## Rh2Pd3Pt3 intermetallic (C222, No. 21)
MGGAC results
density of states within about 0.2 eV of the Fermi level: 1.727 states/eV per atom

## Ta2Nb2SiC2 (R3m, No. 160), (0001)-plane biaxial strain: +2.4%
vdW-DF3-opt1 results
density of states within about 0.2 eV of the Fermi level: 0.521 states/eV per atom

## GdPdGa intermetallic (P-62m, No. 189)
HISS results
density of states within about 0.2 eV of the Fermi level: 0.432 states/eV per atom
spin polarisation near the Fermi level: -6.63 %
largest spin moment on one atom: 7.204 μB

## Mg2Cu intermetallic (P-3m1, No. 164), keeping the Al2Cu lattice
r²SCAN results
density of states within about 0.2 eV of the Fermi level: 0.293 states/eV per atom

## CsCl-type FeAl, (111) biaxial strain, ε_∥ = +1.6%, ε_⊥ = 0
r2SCAN+SOC results
remark: doubtful: the run may have ended in a false, metastable or unconverged electronic or spin state
density of states within about 0.2 eV of the Fermi level: 1.099 states/eV per atom
largest spin moment on one atom: 1.994 μB
largest orbital moment on one atom, in size: 0.068 μB
lab value: unstrained FeAl (Pm-3m): ordered moment = 0 μB (for Fe)

## Y3PdNiCuSi3 (P-6, No. 174), (0001)-plane biaxial strain: -2.4%
GGA-PBEsol results
density of states within about 0.2 eV of the Fermi level: 0.390 states/eV per atom
energy relative to the unstrained cell: 10.12 meV/atom
mean in-plane stress, positive in tension: -4.052 GPa

## Mo4AuGeC2 (P-6m2, No. 187), -2.4% strain applied along the [11-20] axis
HSE results
density of states within about 0.2 eV of the Fermi level: 0.403 states/eV per atom
energy relative to the unstrained cell: 6.868 meV/atom
uniaxial stress, positive in tension: -6.983 GPa

## Cu2MnGeS4 (I-42m, No. 121), (001)-plane biaxial strain: +2%
rVV10 results
density of states within about 0.2 eV of the Fermi level: 0.119 states/eV per atom
spin polarisation near the Fermi level: 16.03 %
largest spin moment on one atom: 4.124 μB
energy relative to the unstrained cell: 3.838 meV/atom
mean in-plane stress, positive in tension: 1.589 GPa
lab value: unstrained Cu2MnGeS4 (Pmn21): ordered moment = 4.3 μB (for Mn, neutron diffraction)

## CaLaNi2Pb2 intermetallic (P-3m1, No. 164)
HISS results
density of states within about 0.2 eV of the Fermi level: 0.539 states/eV per atom

## CeY2In3 intermetallic (P4/mmm, No. 123)
GGA-PBEsol results
density of states within about 0.2 eV of the Fermi level: 1.636 states/eV per atom
spin polarisation near the Fermi level: 47.70 %
largest spin moment on one atom: 0.657 μB
shear modulus (Hill average): 29.77 GPa
Young's modulus (Hill average): 76.52 GPa
elastic constant C11: 71.63 GPa

## MgErCu2 intermetallic (Fm-3m, No. 225)
HISS results
remark: not the ground state
density of states within about 0.2 eV of the Fermi level: 2.143 states/eV per atom
spin polarisation near the Fermi level: -72.33 %
largest spin moment on one atom: 2.901 μB

## Au2CuSn4 (C2/m)
r²SCAN results
density of states within about 0.2 eV of the Fermi level: 0.321 states/eV per atom

## AuPd3 intermetallic (Cmmm, No. 65), pressure: 3 GPa
LDA (VWN) results
density of states within about 0.2 eV of the Fermi level: 1.512 states/eV per atom
mean Fermi velocity: 2.724 10⁵ m/s

## ordered GaTe0.5S0.5 (P4/mmm, No. 123)
GGA-PBEsol results
density of states within about 0.2 eV of the Fermi level: 0.338 states/eV per atom
mean Fermi velocity: 8.833 10⁵ m/s

## Ta3Mo5 intermetallic (Imm2, No. 44), (100)-plane biaxial strain: +1%
GGA-PBEsol results
density of states within about 0.2 eV of the Fermi level: 0.501 states/eV per atom
energy relative to the unstrained cell: 4.795 meV/atom
mean in-plane stress, positive in tension: 4.899 GPa

## Ca5Pb4Al intermetallic (P4/mmm, No. 123), pressure: 0.5 GPa
HSE results
density of states within about 0.2 eV of the Fermi level: 0.323 states/eV per atom

## CeRhIn intermetallic (P-62m, No. 189), (0001)-plane biaxial strain: -1.5%
GGA-PBEsol results
density of states within about 0.2 eV of the Fermi level: 1.636 states/eV per atom
energy relative to the unstrained cell: 2.648 meV/atom
mean in-plane stress, positive in tension: -0.976 GPa

## CaCoNiSn2 intermetallic (I-4m2, No. 119)
r²SCAN results
density of states within about 0.2 eV of the Fermi level: 0.500 states/eV per atom
spin polarisation near the Fermi level: 3.42 %
shear modulus (Hill average): 24.81 GPa
Young's modulus (Hill average): 66.99 GPa
elastic constant C11: 124.7 GPa
elastic constant C12: 33.82 GPa

## Al2Ga2Se3Te3 (P2/m)
r2SCAN+D4 results
density of states within about 0.2 eV of the Fermi level: 0.242 states/eV per atom

## In5N2As3 (R3m, No. 160)
GGA-PBEsol results
density of states within about 0.2 eV of the Fermi level: 0.108 states/eV per atom

## manganese iron aluminum oxide Mn4FeAl2O (P-3m1, No. 164)
TASK results
density of states within about 0.2 eV of the Fermi level: 0.476 states/eV per atom
spin polarisation near the Fermi level: -22.90 %
largest spin moment on one atom: 3.675 μB

## Sc2Mn2Ga2C (C2/m), at 10 GPa
GGA-PBEsol results
density of states within about 0.2 eV of the Fermi level: 0.548 states/eV per atom

## ruthenium gallium boride Ru3Ga2B2 (Cmmm, No. 65), +1.2% strain applied along the [001] axis
r2SCAN+SOC results
density of states within about 0.2 eV of the Fermi level: 0.458 states/eV per atom

## Ru4NbC3N2 (R-3m, No. 166)
r²SCAN results
density of states within about 0.2 eV of the Fermi level: 0.689 states/eV per atom

## VRuCoNi intermetallic (Pmmm, No. 47)
PBEsol+SOC results
density of states within about 0.2 eV of the Fermi level: 0.944 states/eV per atom
largest spin moment on one atom: 0.792 μB
largest orbital moment on one atom, in size: 0.042 μB

## BiZnSbO (P4/nmm, No. 129)
WC results
density of states within about 0.2 eV of the Fermi level: 0.209 states/eV per atom

## hafnium thallium gallium nitride Hf6TlGaN (F-43m, No. 216)
MVS results
density of states within about 0.2 eV of the Fermi level: 0.790 states/eV per atom

## zirconium cobalt silicide Zr2CoSi2 (C2/m, No. 12), -0.75% strain applied along the [001] axis
GGA-PBEsol results
density of states within about 0.2 eV of the Fermi level: 0.701 states/eV per atom
energy relative to the unstrained cell: 0.682 meV/atom
uniaxial stress, positive in tension: -1.878 GPa

## YCu2AlGa intermetallic (I4mm, No. 107), pressure: 5 GPa
vdW-DF2 results
density of states within about 0.2 eV of the Fermi level: 0.532 states/eV per atom

## lutetium copper cobalt phosphide LuCuCoP2 (I-4m2, No. 119)
r²SCAN results
density of states within about 0.2 eV of the Fermi level: 0.291 states/eV per atom

## NiAu2CuIn2 (P3m1)
sX-LDA results
density of states within about 0.2 eV of the Fermi level: 0.234 states/eV per atom

## TiTaPt2AlCu3 (Pmm2, No. 25)
BLYP results
density of states within about 0.2 eV of the Fermi level: 0.628 states/eV per atom